First-principles data

Crystal  Space group  Case  Theory  Remark  Result  expt.
BaSi₂  P4₃32, #212  -2% (111) biaxial strain  SG4  -  calculated band gap 0.00 eV  unstrained BaSi2 (orthorhombic BaSi2 type, Pnma): band gap = 1.3 eV (300 K, indirect)
Cs₂F₄Zn  I4/mmm, #139  -  SCAN+rVV10  -  formation energy -2.89 eV/atom  -
half-Heusler NiSbV  -  2.5 GPa  DFT (LDA)  -  lowest optical phonon at the zone centre (negative if imaginary) 216.7 cm⁻¹  -
MgNi₃S₄  P4̄3m, #215  -  MACE-MPA-0 (machine-learned potential)  without LO-TO splitting  highest zone-center phonon 424 cm-1  -
Ni₂SbZn  Fm3̄m, #225  fixed MgNi₂Sb cell  DFT-r2SCAN  -  density of states within about 0.2 eV of the Fermi level 0.357 states/eV per atom; mean Fermi velocity 6.916 10⁵ m/s; largest spin moment on one atom 0.000 μB  -
CeCo₂MgP₂  P3̄m1, #164  -  BEEF-vdW  -  formation energy -0.75 eV/atom  -
GaTaO4  C2/m  -  DSH  -  calculated band gap 7.27 eV  GaTaO4 (P2/c): band gap = 4.61 eV (powder, diffuse reflectance)
HgMg₅O₆  Amm2, #38  -  DFT-r2SCAN  -  electron effective mass 0.36 m_e  -
Pd  Fm3̄m, #225  -  BEEF-vdW  -  density of states within about 0.2 eV of the Fermi level 2.417 states/eV per atom; mean Fermi velocity 2.621 10⁵ m/s  -
AlMoTiW  P4mm, #99  -  DFT-r2SCAN  -  resistivity times mean free path, ρλ (in the basal plane) 14.85 10⁻¹⁶ Ω m²; resistivity times mean free path, ρλ (along c) 38.95 10⁻¹⁶ Ω m²  -
Ca₂O₃S₃  C2, #5  -  DFT-r2SCAN  -  density 2.680 g/cm³; mean distance to the nearest neighbour 1.858 Å; lattice constant a 6.831 Å; lattice constant b 5.964 Å; lattice constant c 7.403 Å; β of the conventional cell 112.8 °  -
Bi₂Ge₃S₆  R3m, #160  -  rVV10  -  volume 24.3 Å³/atom  -
HgPb3Se3Te  R3m  at 6 GPa  DFT-r2SCAN  -  calculated band gap 0.22 eV  -
S₂SeTeZn₄  Cm, #8  -  DFT-PBEsol  without LO-TO splitting  highest zone-center phonon 301 cm-1  -
CFeY₂Zn  P4/mmm, #123  -  HSEsol  -  calculated band gap 0.00 eV  -
BaO₃Pd  Pm3̄m, #221  -  DFT (LDA)  -  density of states within about 0.2 eV of the Fermi level 1.040 states/eV per atom; energy relative to the P63mc structure 125.5 meV/atom  -